Computed values

compound, space group, case, functional, remark, calculated electronic band gap [eV], measured
W3Se3S2Te, Cm, +4.5% shear strain between [100] and [010], GFN1-xTB (tight binding), doubtful: it relaxed to a cell whose proportions differ from the given one's by over 8%, 0.57, -
CaCdZnSe3, No. 44, -, M06-SX, -, 2.38, -
Fe7TlN2, P4/mmm, -, N12-SX, -, 0.00, -
CH4N2Te, No. 62, -, B3PW91, -, 3.99, -
SrNb2O6, No. 60, -, hybrid DFT (HSE06), -, 5.35, "SrNb2O6 (P21/c): band gap = 4.18 eV (powder, UV-vis diffuse reflectance absorption edge)"
Ga7N2P5, No. 119, uniaxial strain ∥ [001]: +1.5%, hybrid DFT (HSE06), -, 1.14, -
Cs2LiVI6, P-3m1, +2% uniaxial strain along [0001], DFT (r2SCAN), -, 0.00, -
Ti5Ru4Al, No. 123, -, r2SCAN+rVV10, -, 0.00, -
SiAs2O7, No. 176, -, hybrid DFT (HSE06), -, 5.40, -
Nb3Ir2PdZnIn2, No. 38, -, DFT (PBEsol), -, 0.00, -
HfTi2Te6, No. 162, (0001)-plane biaxial strain: -2.4%, HSE06+D3(BJ), -, 0.00, -
In2Ga2B4AsP7, No. 1, "ordered, space group P1, 26% unlike pairs", GW (G0W0@HSE06), doubtful: a label or description may not fit the structure that was computed, 1.01, -
C6H3I2NSe3, No. 2, -, r2SCAN+D3(BJ)-ATM, -, 0.44, -
Ag2HgGeSe4, No. 31, "+2% biaxial strain in (001), no Poisson relaxation", hybrid DFT (HSE06), -, 0.54, -
CdS, No. 156, -, mBEEF, -, 1.83, "CdS (phase not stated): band gap = 2.47 eV (hexagonal, 6mm symmetry)"
Fe3Al2Ga, No. 164, -, DFT-LDA, -, 0.00, -